r²SCAN+U+rVV10 gives TiHCl2 in C2/c, no. 15 a maximum local magnetic moment of 0.63 Bohr magnetons, a magnetic polarization J of 0.00 T and a ferromagnetic stabilization energy relative to the lowest competing magnetic order of -12 meV per magnetic atom.

r²SCAN+U gives Ba2CoSbO6 in C2/m, no. 12 a maximum local magnetic moment of 2.99 Bohr magnetons, a magnetic polarization J of 0.00 T and a ferromagnetic stabilization energy relative to the lowest competing magnetic order of -23 meV per magnetic atom.

r2SCAN meta-GGA gives TiFeNiAl in P4/nmm (remark: the magnetic order is undecided) a maximum local magnetic moment of 0.56 Bohr magnetons, a magnetic polarization J of 0.00 T, an absolute spin polarisation at the Fermi level of 0.0 % and a ferromagnetic stabilization energy relative to the lowest competing magnetic order of -3 meV per magnetic atom.

r²SCAN+rVV10 predicts that KCrF3 in Pnma, no. 62 has a maximum local magnetic moment of 3.08 Bohr magnetons, a magnetic polarization J of 0.00 T and a ferromagnetic stabilization energy relative to the lowest competing magnetic order of -4 meV per magnetic atom. As measured, KCrF3 (C2/m) has an ordered moment of 3.34 μB (for Cr, at 10 K, by neutron diffraction, on a polycrystal).

DFT (PBE) gives CeCuOSe in P4/nmm, no. 129 a maximum local magnetic moment of 0.85 Bohr magnetons, a magnetic polarization J of 0.17 T, an absolute spin polarisation at the Fermi level of 100 % and a ferromagnetic stabilization energy relative to the lowest competing magnetic order of 16 meV per magnetic atom.

DFT (PBE) gives Fe2Ga in I4/mcm, no. 140 a maximum local magnetic moment of 2.42 Bohr magnetons, a magnetic polarization J of 1.40 T, an absolute spin polarisation at the Fermi level of 46 % and a ferromagnetic stabilization energy relative to the lowest competing magnetic order of 80 meV per magnetic atom.

r2SCAN meta-GGA predicts that EuB4O6F2 in P-3, no. 147 (remark: the magnetic order is undecided) has a maximum local magnetic moment of 6.81 Bohr magnetons, a magnetic polarization J of 0.61 T and a ferromagnetic stabilization energy relative to the lowest competing magnetic order of 0.0 meV per magnetic atom.

r²SCAN+U+rVV10 gives CrBrCl2 in C2/m, no. 12 (remark: the magnetic order is undecided) a maximum local magnetic moment of 2.77 Bohr magnetons, a magnetic polarization J of 0.37 T and a ferromagnetic stabilization energy relative to the lowest competing magnetic order of 0.0 meV per magnetic atom.

r2SCAN meta-GGA predicts that Eu2YbAs2 in R-3, no. 148 has a maximum local magnetic moment of 6.80 Bohr magnetons, a magnetic polarization J of 1.17 T, an absolute spin polarisation at the Fermi level of 100 % and a ferromagnetic stabilization energy relative to the lowest competing magnetic order of 14 meV per magnetic atom.

r²SCAN+U gives Fe3Cr2F15 in C2/c, no. 15 a maximum local magnetic moment of 4.08 Bohr magnetons, a magnetic polarization J of 0.00 T and a ferromagnetic stabilization energy relative to the lowest competing magnetic order of -78 meV per magnetic atom.

r2SCAN meta-GGA predicts that wolframite-type MnReO4 in P2/c, no. 13 (remark: the magnetic order is undecided) has a maximum local magnetic moment of 3.99 Bohr magnetons, a magnetic polarization J of 0.70 T, an absolute spin polarisation at the Fermi level of 100 % and a ferromagnetic stabilization energy relative to the lowest competing magnetic order of -5 meV per magnetic atom.

r²SCAN+U+rVV10 gives Na3CrCl5 in Cmmm, no. 65 a maximum local magnetic moment of 3.36 Bohr magnetons, a magnetic polarization J of 0.00 T and a ferromagnetic stabilization energy relative to the lowest competing magnetic order of -112 meV per magnetic atom.

r2SCAN meta-GGA predicts that Gd2Bi in P4/nmm, no. 129 has a maximum local magnetic moment of 7.45 Bohr magnetons, a magnetic polarization J of 0.00 T, an absolute spin polarisation at the Fermi level of 7 % and a ferromagnetic stabilization energy relative to the lowest competing magnetic order of -18 meV per magnetic atom.

r²SCAN+U gives triple perovskite Ba3CoTa2O9 (remark: the magnetic order is undecided) a maximum local magnetic moment of 2.65 Bohr magnetons, a magnetic polarization J of 0.00 T and a ferromagnetic stabilization energy relative to the lowest competing magnetic order of 0.0 meV per magnetic atom. Measurements on it find a saturation moment per atom of 0.1033 μB (hexagonal (trigonal) triple perovskite, powder, 2.1 K, magnetisation isotherm).

r2SCAN meta-GGA gives Sr3Bi2Fe2O9 in Imm2, no. 44 a maximum local magnetic moment of 3.50 Bohr magnetons, a magnetic polarization J of 0.00 T, an absolute spin polarisation at the Fermi level of 0.0 % and a ferromagnetic stabilization energy relative to the lowest competing magnetic order of -232 meV per magnetic atom.

r2SCAN meta-GGA predicts that marcasite-type MnSb2 in Pnnm has a maximum local magnetic moment of 3.55 Bohr magnetons, a magnetic polarization J of 0.00 T, an absolute spin polarisation at the Fermi level of 0.0 % and a ferromagnetic stabilization energy relative to the lowest competing magnetic order of -8 meV per magnetic atom. In experiments on it, the ordered moment is 2.7 μB (for Mn, 4 K, powder neutron diffraction).